Computed values

At the DFT-r2SCAN level, As1 C1 Ti2 [R-3m] shows a density of 5.662 g/cm³, a mean distance to the nearest neighbour of 2.291 Å, a lattice constant a of 3.240 Å, a lattice constant c of 17.68 Å and a shortest distance from Ti to another atom of 2.185 Å.

According to PET-MAD-S 1.6 (machine-learned potential), Ge4 Pb3 Sn1 [P3m1] has a shear modulus (Hill average) of 17.56 GPa, a Young's modulus (Hill average) of 46.54 GPa, an elastic constant C11 of 66.19 GPa, an elastic constant C12 of 31.19 GPa, an elastic constant C13 of 32.72 GPa and an elastic constant C33 of 74.07 GPa.

According to MACE-MPA-0 (machine-learned potential), Hf1 Pd1 Si2 Ta1 [Cm] has a highest zone-centre vibration of the computed cell of 443.3 cm⁻¹ and an energy of mixing from Hf2PdSi2 and Ta2PdSi2 in the Immm structure of 16.70 meV/atom.

According to DFT-r2SCAN, Ga3 N1 P2 [C222] has a formation energy of -0.4 eV/atom.

According to DFT-r2SCAN, anti-NiAs-type niobium nitride (+1% biaxial strain in the (11-20) plane) has a lowest optical phonon at the zone centre (negative if imaginary) of 166.9 cm⁻¹.

According to r2SCAN+SOC, In1 Pt2 Sb1 Ti2 [I-42d] has a volume of 20 Å³/atom.

According to DFT-r2SCAN, IrNi5 [Cmmm] (-2.25% biaxial strain in the (010) plane, other dimensions held) has a lowest optical phonon at the zone centre (negative if imaginary) of 154.9 cm⁻¹.

At the DFT-HSE06 level, C5 Si3 Ti1 W1 [P3m1] (-1.6% uniaxial strain along [11-20]) (remark: doubtful: the cells may differ in a second way, such as a distortion that only some of them made, so their differences needn't come from the stated change) shows a density of states within about 0.2 eV of the Fermi level of 0.138 states/eV per atom, an energy relative to the unstrained cell of -0.635 meV/atom and a uniaxial stress, positive in tension of -4.198 GPa.

At the DFT-PBEsol level, Ag1 Au1 Ba2 O4 [C2/m] (remark: doubtful) shows a mean electronic relative permittivity of 7.670 and a long-wavelength refractive index (mean over directions) of 2.769.

At the DFT (LDA) level, Na3ClBr2 [P-3m1] shows an electron effective mass of 0.32 m_e.

According to DFT-r2SCAN, Ni1 Pt2 Ti1 [I4/mmm] has a density of 14.76 g/cm³, a mean distance to the nearest neighbour of 2.692 Å, a lattice constant a of 3.855 Å, a lattice constant c of 7.520 Å and a mean distance from the Ti site to its 12 nearest neighbours of 2.703 Å.

According to PET-MAD-S 1.6 (machine-learned potential), Cd5 Rb1 [P6/mmm] has a bulk modulus of 31 GPa.

At the r2SCAN+rVV10 level, RuNiZn2 [P4/mmm] shows a volume of 12 Å³/atom.

According to optB88-vdW, β-tin (+1% uniaxial strain along [100]) has a lowest optical phonon at the zone centre (negative if imaginary) of 39.96 cm⁻¹.

According to vdW-DF2, P2 Pb1 Zn1 [I-42d] (+3% biaxial strain in the (001) plane) has an energy relative to the unstrained cell of 9.742 meV/atom and a mean in-plane stress, positive in tension of 1.897 GPa.

At the HISS level, arsenopyrite-type FeAsTe (-3% uniaxial strain along [010], other dimensions held) shows a theoretical smallest direct gap of 1.821 eV, an energy relative to the unstrained cell of 13.76 meV/atom and a uniaxial stress, positive in tension of -8.722 GPa.

According to DFT-PBEsol, BN [F-43m] (+2.4% uniaxial strain along [001], other dimensions held) has a theoretical smallest direct gap of 8.559 eV. Experimentally, BN (hexagonal (layered), P63/mmc) has a smallest direct gap of 6.42 eV (film, 300 K, photocurrent excitation spectroscopy).

At the DFT-PBEsol level, HfTi2InC [P4/mmm] shows a formation energy of -0.6 eV/atom.

According to DFT-PBEsol, Br5 Rb2 S1 Ta1 [I4mm] has a mean electronic relative permittivity of 4.004, a long-wavelength refractive index (mean over directions) of 2.001 and a birefringence (extraordinary less ordinary index) of -0.019.

At the PBEsol+DMFT level, Mn1 N2 Sn1 [I-42d] (remark: not the ground state) shows a largest lasting moment of a d shell in the paramagnet of 4.725 μB and a largest instantaneous moment of a d shell of 4.755 μB.

At the DSH level, InGa2AlAs4 [I-4] shows a theoretical band gap of 1.6 eV.

According to TASK, magnesium selenide [P42/mnm] has a theoretical band gap of 5.2 eV. In experiments on MgSe (zinc blende, F-43m), the band gap is 4.05 eV (300 K).

According to DFT-r2SCAN, Pt3Ag [Cmmm] has a volume of 16 Å³/atom. As measured, Pt3Ag (Pm-3m) has a volume of 14.83 Å³/atom (diffraction).

According to DFT-PBEsol, Ge3 Si1 Sn4 [Pmm2] (+4.5% shear strain between [001] and [100]) has a density of states within about 0.2 eV of the Fermi level of 0.132 states/eV per atom, an energy relative to the unstrained cell of 5.914 meV/atom and a shear stress of 1.507 GPa.

According to N12, Al3 Ga1 P2 Sb2 [R3m] has a lowest optical phonon at the zone centre (negative if imaginary) of 44.83 cm⁻¹.

According to MS0, F6 K2 Mg1 Zn1 [Fm-3m] has an electron effective mass of 0.53 m_e.

According to PBEsol+D3(BJ), Al1 Ga1 In2 S2 Se2 [Pm] (remark: doubtful: it includes the strain energy of another functional's geometry) has an energy of mixing from InGaSSe and InAlSSe in the Pm structure of 5.386 meV/atom.

At the HISS+SOC level, Ag3 Au2 Ca1 [Imm2] shows a density of states within about 0.4 eV of the Fermi level of 0.287 states/eV per atom and an energy of mixing from CaAu5 and CaAg5 in the F-43m structure of -56.42 meV/atom.

According to DFT-r2SCAN, Al2 In1 N4 Y1 [I-4] (+1.5% biaxial strain in the (001) plane) has a strain normal to the (001) plane of -2.647 %.

At the BLYP level, Ag1 Co2 Hf1 [P4/mmm] shows a theoretical band gap of 0.0 eV.

At the HISS level, rock-salt indium monotelluride (-1% uniaxial strain along [111]) shows a lowest optical phonon at the zone centre (negative if imaginary) of 74.60 cm⁻¹.

According to PET-MAD-S 1.6 (machine-learned potential), Al1 F6 La1 [Fm-3m] (remark: without LO-TO splitting) has a highest zone-center phonon of 627 cm-1.